formula & space group & case & expt. & method & remark & result \\
\hline
Ag3Al & Pmm2 & on the lattice of Ag3In & - & optB88-vdW & doubtful: it relaxed to a cell whose proportions differ from the given one's by over 8% & density of states within about 0.2 eV of the Fermi energy 0.339 states/eV per atom; mean Fermi speed 8.948 10⁵ m/s \\
Pd2 Pt1 Si2 & P4/mbm & - & - & HSEsol+SOC & - & computed bandgap 0.00 eV \\
TaPd2Ni & P4/mmm & - & - & HSE03 & - & computed bandgap 0.00 eV \\
Ag1 In1 Se1 Sn1 Te3 & P1 & - & - & PET-OMAD-S (machine-learned potential) & - & ΔH$_f$ -0.21 eV per atom \\
In6Bi3Te2Se & C2/m & - & - & PET-MAD-S 1.6 (machine-learned potential) & - & ΔH$_f$ -0.25 eV per atom \\
Sn2 Y1 Zn1 & P4/mmm & - & - & r2SCAN meta-GGA & - & ρ$_{0λ}$ within the basal plane 9.687 10⁻¹⁶ Ω m²; ρ$_0$ × λ (∥ c) 11.72 10⁻¹⁶ Ω m² \\
CdHgZn2S4 & R3m & - & - & SevenNet-0 (machine-learned potential) & - & K$_0$ 58 GPa \\
Bi2 Ge2 In3 & C2/m & - & - & OFR2 & - & atomic volume 26.9 Å³ per atom \\
Ag1 Ga1 Pt2 & I4/mmm & - & - & HSE06 hybrid DFT & - & atomic volume 15.3 Å³ per atom \\
Ag1 Cs1 K1 Sb1 & P2$_1$/m & -1.2% biaxial strain in the (001) plane & - & HSE06 hybrid DFT & - & distance from cesium to the furthest atom in its first coordination sphere 4.213 Å; lattice strain perpendicular to the (001) planes 1.476 % \\
Cs2ScAlTe4 & C2 & +3% biaxial strain in the (001) plane & - & HSE06 hybrid DFT & - & computed E$_g$^dir 2.936 eV \\
ordered InP$_{0.5}$As$_{0.5}$ & C2/m & - & - & TM & - & directionally averaged hole effective mass (harmonic mean) 0.104 m₀ \\
Ge2 Pd1 Ru1 & P4/mmm & - & - & MACE-MPA-0 (machine-learned potential) & - & K$_0$ 153 GPa \\
La1 O3 Y1 & P$\bar{3}$m1 & +2% uniaxial strain along [0001] & - & HSE06+BSE & doubtful & binding energy E$_{bind}$ of the lowest momentum-direct exciton 0.527 eV; refractive index at 589 nm including excitonic effects 2.152 \\
Co1 Mo2 P1 & Amm2 & - & - & SCAN+rVV10 & - & computed bandgap 0.00 eV \\
Bi3 O2 S3 & I4/mmm & +2.4% biaxial strain in the (001) plane & unstrained Bi3 O2 S3 (I4/mmm): volume 20.31 Å³/atom (diffraction) & r2SCAN+D3(BJ) & - & atomic volume 21.1 Å³ per atom \\
Na2PdH6 & Fm-3m & +2% uniaxial strain along [001] & - & r2SCAN+D3(BJ) & - & energy difference ΔE with respect to the unstrained lattice 0.513 meV atom⁻¹; longitudinal stress in uniaxial tension (+) or compression (−) 0.812 GPa \\
Hf1 S4 V1 & P2/m & - & - & r2SCAN+D3(BJ) & - & K$_0$ 40 GPa \\
B1 C4 Cu1 N4 & P$\bar{4}$3m & -1.5% uniaxial strain along [001] & - & HSE06 hybrid DFT & without LO-TO splitting & ω$_{max}$(Γ) 2370 cm^-1 \\
As1 Ga2 N1 & P$\bar{4}$m2 & +3% shear strain between [110] and [001] & - & PET-OMat-S (machine-learned potential) & - & minimum optical phonon frequency ω$_{min}$ at the Γ point (imaginary modes negative) 51.00 cm^-1 \\
ZnCdSSe & Cm & -0.5% biaxial strain in the (001) plane & - & Stillinger-Weber (force field) & - & atomic volume 23.6 Å³ per atom \\
Ga1 O1 & F$\bar{4}$3m & - & - & SCAN & - & density of states within about 0.2 eV of the Fermi energy 0.343 states/eV per atom; mean Fermi speed 6.392 10⁵ m/s; relative total energy (Immm phase taken as zero) 644.5 meV atom⁻¹ \\
B2 Ba1 Cd1 O6 Sr1 & Cm & - & - & DFT-LDA & - & electron effective mass m* 0.46 m₀ \\
C1 Si1 Ti3 & Pm$\bar{3}$m & - & - & SG4 & - & K$_0$ 175 GPa \\